First-principles data

- V5SiB2 (I4/mcm): r²SCAN B0 240 GPa
- In3PdNa3O8 (No. 12): r²SCAN B0 89 GPa
- Cd4Te2SeS (I-4): r²SCAN B0 47 GPa
- CuFe2V3O12 (P-1): r2SCAN+U B0 78 GPa
- Zr4Cr4Si7 (I4/mmm), no spin: r²SCAN B0 179 GPa
- manganese sesquioxide (No. 61): r2SCAN+U B0 175 GPa; vs experiment: Mn2O3 (Ia-3): bulk modulus 169.1 GPa (powder, synchrotron X-ray diffraction in a diamond anvil cell)
- NbTi2C3 (No. 62): r²SCAN B0 281 GPa
- Ga2SbP (I-42d): r²SCAN B0 68 GPa
- CdBeSi2P4 (No. 121): r²SCAN B0 91 GPa
- Nb2Ti2C3 (No. 166): r²SCAN B0 242 GPa
- tetragonal Heusler SnFeRh2: r²SCAN B0 200 GPa
- CuCoHf2Ge2 (No. 26), spin polarization neglected: r²SCAN B0 166 GPa
- CoErSi (No. 62): r²SCAN B0 108 GPa
- NiTi2 (No. 139): r²SCAN B0 152 GPa
- IrBiSr2O6 (No. 148): r²SCAN B0 133 GPa
- half-Heusler LiMgP (F-43m): r²SCAN B0 57 GPa
- AlAgGeTe4 (No. 82): r²SCAN B0 30 GPa
- calcite-type InBO3 (R-3c): r2SCAN+rVV10 B0 179 GPa; vs experiment: bulk modulus 158 GPa (synchrotron powder XRD in a diamond anvil cell at room temperature)
- RbSeS4 (No. 2): r2SCAN+rVV10 B0 14 GPa
- CuCsO2 (No. 63): r²SCAN B0 35 GPa
- SrIn2Bi2 (P63/mmc), no spin: r2SCAN+rVV10 B0 37 GPa
- YCu2Ge2 (I4/mmm): r²SCAN B0 111 GPa
- Rb2ThAs2O8 (No. 14): r2SCAN+rVV10 B0 56 GPa
- MnCuCs2Cl6 (No. 12): r²SCAN B0 16 GPa